In experiments on AlN (P63mc) at ambient pressure, the volume is 10.43 Å³/atom (diffraction). Calculations on wurtzite AlN (P6$_3$mc) (under an applied pressure of 1.5 GPa) with optB88-vdW yield a cell volume per atom of 10.6 Å3/atom. Calculations on cubic KTaO$_3$ (-4.5% uniaxial deformation along [001]) with GGA-PBEsol yield a minimum optical phonon frequency ω$_{min}$ at the Γ point (imaginary modes negative) of -179.6 cm-1. Measurements on unstrained GaAs (F-43m) find a volume of 22.59 Å³/atom (diffraction). With PET-OMat-S (machine-learned potential), we obtain for zinc blende GaAs (+1.2% uniaxial deformation along [110]) a cell volume per atom of 24.0 Å3/atom. As measured, CaCO3 (R-3c) has a thermal conductivity of 4.5 W/(m K) (calcite, 298 K, orientation average from single-crystal values), a thermal conductivity of 3.48 W/(m K) (calcite, in the basal plane, 273 K) and a thermal conductivity of 5.44 W/(m K) (calcite, single crystal, along c, 273 K). Calculations on calcite (CaCO$_3$) with PET-MAD-S 1.6 (machine-learned potential) yield an average lattice thermal conductivity at 300 K of 3.288 W/m-K, an in-plane (⊥ c) lattice thermal conductivity at 300 K of 3.154 W/m-K, a lattice thermal conductivity in the c direction at 300 K of 3.558 W/m-K and a mean phonon thermal conductivity κ$_{ph}$ at 300 K, excluding phonon-isotope scattering of 3.306 W/m-K.